{"compound": "inverse Heusler Mn2CoAl", "system": "+2.4% biaxial strain in the (001) plane", "method": "r2SCAN", "remark": "doubtful; without LO-TO splitting", "highest zone-center phonon frequency [cm-1]": 329}
{"compound": "antiperovskite Fe3GaC", "system": "spins alternating (111) planes", "method": "r2SCAN", "density of states within about 0.4 eV of the Fermi level [states/eV per atom]": 0.502, "largest spin moment on one atom [μB]": 2.288, "energy relative to the ferromagnetic start [meV per Fe atom]": -117.9}
{"compound": "CoAl", "space_group": "P-3m1", "method": "r2SCAN", "density of states within about 0.2 eV of the Fermi level [states/eV per atom]": 0.570, "spin polarisation near the Fermi level [%]": -49.07, "largest spin moment on one atom [μB]": 2.029}
{"compound": "NbMoN2", "space_group": "P6_3/mmc, hexagonal", "system": "+3% biaxial strain in the (0001) plane, other dimensions held", "method": "PET-OMAD-S (machine-learned potential)", "energy relative to the unstrained cell [meV/atom]": 39.09, "mean in-plane stress, positive in tension [GPa]": 19.19}
{"compound": "CuInSe2", "space_group": "R3m, rhombohedral", "method": "MACE-MPA-0 (machine-learned potential)", "volume [Å³/atom]": 25.2, "experiment": "CuInSe2 (I-42d): volume 24.24 Å³/atom (diffraction)"}
{"compound": "Al2NP", "space_group": "P-4m2, tetragonal", "method": "PBE", "hole mass (harmonic mean over directions) [m_e]": 0.490, "shear modulus (Hill average) [GPa]": 64.00, "Young's modulus (Hill average) [GPa]": 163.3, "elastic constant C11 [GPa]": 227.6, "elastic constant C12 [GPa]": 65.00}
{"compound": "Ge2C3", "space_group": "R-3m", "method": "PBE", "volume [Å³/atom]": 11.1}
{"compound": "VRh3", "space_group": "Pm-3m, cubic", "system": "+1.6% uniaxial strain along [001]", "method": "PBE", "density of states within about 0.2 eV of the Fermi level [states/eV per atom]": 0.610, "mean Fermi velocity [10⁵ m/s]": 4.756}
{"compound": "PtIrNi2Si4", "space_group": "Pm, monoclinic", "method": "PET-OMat-S (machine-learned potential)", "lowest optical phonon at the zone centre (negative if imaginary) [cm⁻¹]": 89.73}
{"compound": "Ni3TlTe3", "space_group": "P6_3/m, hexagonal", "method": "LDA", "density of states within about 0.4 eV of the Fermi level [states/eV per atom]": 0.903}
{"compound": "Ni3CuAl4", "space_group": "P4/mmm, tetragonal", "system": "+3% uniaxial strain along [001]", "method": "PET-OMat-S (machine-learned potential)", "volume [Å³/atom]": 12.3}
{"compound": "NaLiNb2O6", "space_group": "R3, rhombohedral", "system": "+3.6% biaxial strain in the (0001) plane", "method": "GW (G0W0 from PBE)", "calculated band gap [eV]": 4.45}
{"compound": "Ga4N3As", "space_group": "Cm, monoclinic", "method": "GFN1-xTB (tight binding)", "volume [Å³/atom]": 15.4}
{"compound": "GaSe", "system": "sheet, +3% uniaxial strain in its plane, at right angles to a shortest lattice vector", "method": "PBE+SOC", "electron affinity [eV]": 4.23}
{"compound": "KInP2S7", "space_group": "C2, monoclinic", "system": "-0.75% biaxial strain in the (001) plane", "method": "PBEsol", "longest distance from K to its first shell of neighbours [Å]": 3.501, "strain normal to the (001) plane [%]": 0.652}
{"compound": "NbSi4C5", "space_group": "I-4m2, tetragonal", "method": "PBEsol", "density of states at the Fermi level [states/eV per atom]": 0.262}
{"compound": "W2Se3Te", "system": "2D slab, +2.25% uniaxial strain in its plane, at right angles to a shortest lattice vector, other dimensions held", "method": "PBE0@PBE", "remark": "doubtful", "ionization energy [eV]": 5.75}
{"compound": "Hf4ZrC5", "space_group": "R-3m, rhombohedral", "system": "-0.75% biaxial strain in the (0001) plane", "method": "PET-OMAD-S (machine-learned potential)", "energy relative to the unstrained cell [meV/atom]": 1.865, "mean in-plane stress, positive in tension [GPa]": -3.298}
{"compound": "CuAl3", "space_group": "Pm-3m, cubic", "method": "PBEsol", "remark": "doubtful", "mean Fermi velocity [10⁵ m/s]": 12.79}
{"compound": "HfNbO4", "space_group": "Pmn2_1, orthorhombic", "method": "PBEsol", "formation energy [eV/atom]": -2.90}
{"compound": "WCu5", "space_group": "P6322", "system": "at 6 GPa", "method": "r2SCAN", "volume [Å³/atom]": 12.0}
{"compound": "ZrTiSn2S8", "system": "sheet", "method": "PBE", "lattice constant a [Å]": 7.231, "lattice constant b [Å]": 12.76, "mean distance to the nearest neighbour [Å]": 2.511, "height between the outermost atoms [Å]": 2.974, "shortest distance from S to its first shell of neighbours [Å]": 2.457, "longest distance from S to its first shell of neighbours [Å]": 2.637}
{"compound": "TiNbAlC", "space_group": "P-6m2, hexagonal", "system": "-0.8% biaxial strain in the (0001) plane", "method": "PET-OMAD-S (machine-learned potential)", "volume [Å³/atom]": 13.8}
{"compound": "CoNiSi2", "space_group": "Pmm2", "method": "PBE", "net magnetic moment [μB/atom]": 0.08}